| crystal | space group | case | method | remark | result | measured |
|---|---|---|---|---|---|---|
| selenium trioxide (SeO₃) | P4̄2₁c, #114 | at 2 gigapascals | SevenNet-l3i5+D3(BJ) (machine-learned potential) | - | V/N 13.8 A^3/atom | SeO3 (P-421c) at ambient pressure: volume = 15.32 Å³/atom (diffraction) |
| LaRh₂Ga₂ | P4/nmm, #129 | - | hybrid DFT (HSE06) | - | heat of formation -1.00 eV/atom | - |
| AuCu3-type PuAl₃ | - | - | DFT (PBEsol) | not the ground state; doubtful | DOS within ~0.2 eV of E_F 1.948 states/eV per atom; degree of spin polarisation around E_F 73.82 %; largest single-site spin moment (m_max) 4.978 μ_B | - |
| ScLuAl₂O₆ | P3̄m1, #164 | - | DFT (PBEsol) | - | elastic stiffness c13 152.2 GPa; elastic stiffness c33 305.4 GPa; elastic stiffness c44 135.5 GPa; Poisson's ratio (Voigt–Reuss–Hill average) 0.287; longitudinal acoustic velocity (polycrystalline average) 7.637 km s⁻¹; polycrystalline transverse sound velocity 4.171 km s⁻¹ | - |
| V₂O | P3̄m1, #164 | keeping the Ti₂O lattice | PBEsol+DMFT | - | maximum long-time d-shell magnetic moment in the paramagnetic phase 1.093 μ_B; largest instantaneous d-shell moment m_inst 2.181 μ_B; quasiparticle mass renormalisation 2.438 | - |
| Li₂TlAsI₆ | R3̄, #148 | - | MACE-MPA-0 (machine-learned potential) | - | heat of formation -0.83 eV/atom | - |
| Ti₅SSe₉ | P3m1, #156 | keeping the Hf₅SSe₉ lattice | DFT (r2SCAN) | - | calculated E_g (direct) 0.234 eV | - |
| AuZn₅ | F4̄3m, #216 | - | OFR2 | doubtful | imaginary part of the refractive index at 589 nm 6.036 | - |
| Fr₃HI₂ | P3̄m1, #164 | - | hybrid DFT (HSE06) | - | mass per unit volume 4.778 g cm⁻³; average nearest-neighbour interatomic distance 3.711 Å; cell length a 5.287 Å; lattice parameter c 13.26 Å; mean I-site bond distance (CN = 6) 3.917 Å | - |
| magnesium boron nitride (Mg₃BN₃) | P4/mmm, #123 | +1.5% biaxial strain in (100), no Poisson relaxation | evGW@r2SCAN | - | calculated E_g (direct) 2.309 eV | - |
| bismuth oxytelluride (Bi₂O₂Te) | I4/mmm, #139 | under uniaxial strain of +0.5% in the [110] direction | DFT (PBEsol) | - | calculated energy band gap 0.00 eV | - |
| Ti₅Pt₄NiGe₅ | R3m, #160 | - | SCAN+rVV10 | - | calculated E_g (direct) 1.313 eV | - |